Calculations on Sc2TaPO8 (Cmmm, no. 65) (at 6 GPa) with DD-r2SCANH yield a theoretical VBM–CBM gap of 3.63 eV. Calculations on Mn2Ni3 (R-3m, no. 166) with MEAM (force field) yield a lowest Γ-point phonon frequency excluding acoustic modes (imaginary reported as negative) of 69.35 1/cm. With SCAN, we obtain for CaBi2NbO6 (R3, no. 146) a theoretical VBM–CBM gap of 0.00 eV. Calculations on Ni2GeSi (P4/nmm, no. 129) with HSE yield a theoretical VBM–CBM gap of 0.00 eV. Calculations on HfSn2SSe5 (P3m1, no. 156) (+1.5% uniaxial strain along [1-100], other dimensions held) with r2SCAN+D3(BJ) yield a hole effective mass m_h* harmonically averaged over directions of 0.663 m0, an energy relative to the unstrained structure of 2.045 meV per atom and a uniaxial stress σ (positive in tension) of 1.766 GPa. With AM05, we obtain for MgZnMo2As4 (P-3m1, no. 164) a volume per atom of 17.5 A^3/atom. With HSE12s+SOC, we obtain for Ti2AuNiCu2In2 (P-4m2, no. 115) (on the lattice of Zr2AuNiCu2In2) a theoretical VBM–CBM gap of 0.00 eV. With r²SCAN, we obtain for Ba2TiSnO6 (Fm-3m, no. 225) a theoretical VBM–CBM gap of 3.41 eV. Calculations on BaSrZr2O6 (Pmma, no. 51) (Pmma order with 33% unlike pairs) with r²SCAN yield a ρ of 5.792 g/cc, a mean NN distance of 2.203 Å, a lattice constant a of 5.889 Å, a b-axis lattice constant of 8.295 Å and a unit-cell edge length c of 5.909 Å. With GGA-PBEsol, we obtain for RaMnTeO6 (P312) (at 6 GPa) a lattice constant a of 5.068 Å, a unit-cell edge length c of 5.751 Å, a ρ of 6.549 g/cc, a mean NN distance of 1.977 Å, a shortest Ra nearest-neighbour distance of 2.658 Å and a first-shell Ra bond distance (max.) of 2.658 Å. Calculations on Ag2Ir5 (I4/mmm) with GGA-PBEsol yield a C33 of 337.3 GPa, a C44 of 116.7 GPa, a ν_H of 0.288, a longitudinal acoustic velocity (polycrystalline average) of 4.759 km/s, a S-wave velocity of the polycrystalline material of 2.598 km/s and a θ_D from the mean sound velocity of 351.8 K. Calculations on TiRu3 (I4/mmm) (on the lattice of TiAl3) with GGA-PBEsol yield a density of states N(E) averaged over approximately E_F ± 0.2 eV of 1.355 states/eV per atom, an avg. Fermi velocity v_F of 2.942 10⁵ m/s, a G_H of 65.47 GPa, an E_Hill of 171.6 GPa, a C11 of 227.9 GPa and a C12 of 178.9 GPa. Calculations on C14H8Se2 (P2_1/c, no. 14) with rVV10 yield a G_H of 5.31 GPa, an E_Hill of 14.01 GPa and a ν_H of 0.319. Calculations on LiY2RuO6 (P2_1/c, no. 14) (on the lattice of LiLa2RuO6) with EV93 yield a theoretical VBM–CBM gap of 0.72 eV. Calculations on C4H3N3 (Pc, no. 7) (+3% uniaxial strain along [001]) with DD-r2SCANH yield a theoretical lowest direct bandgap of 7.553 eV. With rVV10, we obtain for ZnCoSe2 (P-4m2, no. 115) a lattice constant a of 4.030 Å, a unit-cell edge length c of 5.389 Å, a ρ of 5.356 g/cc and a mean NN distance of 2.499 Å. With GGA-PBEsol, we obtain for Mg2PdAl (P4/mmm, no. 123) (remark: without LO-TO splitting) a highest optical phonon frequency at Γ of 343 1/cm. Calculations on GaB4AsSb4 (R3m, no. 160) with PET-OMAD-S (machine-learned potential) yield a lowest Γ-point phonon frequency excluding acoustic modes (imaginary reported as negative) of 51.19 1/cm. Calculations on YbPt5 (P6/mmm, no. 191) with r²SCAN (remark: doubtful: two programs disagree under PBEsol) yield a density of states N(E) averaged over approximately E_F ± 0.2 eV of 0.555 states/eV per atom. With SevenNet-l3i5 (machine-learned potential), we obtain for Zr2NiGeSi (C2/m, no. 12) (-2.4% biaxial strain in the (001) plane) an energy relative to the unstrained structure of 15.53 meV per atom and an average in-plane stress (σ_xx + σ_yy)/2 (tensile > 0) of -6.486 GPa. With OFR2, we obtain for silver antimony telluride (Amm2, no. 38) a density of states N(E) averaged over approximately E_F ± 0.2 eV of 0.427 states/eV per atom, an avg. Fermi velocity v_F of 6.026 10⁵ m/s and a structural energy difference relative to the Cmmm form of -3.42 meV per atom. With GGA-PBEsol, we obtain for Cr3Al2C2 (Cmmm, no. 65) (on the lattice of Cr3Al2B2) a mean NN distance of 2.122 Å and an average of the 2 shortest interatomic distances from the C site of 1.771 Å. Calculations on B3 magnesium telluride with rev-vdW-DF2 yield a volume per atom of 33.9 A^3/atom. Experimentally, MgTe (P63mc) has a volume of 32.42 Å³/atom (diffraction). With GGA-PBEsol, we obtain for Ba2SrCoSe6 (Fm-3m) a ΔH_f of -1.04 eV atom⁻¹.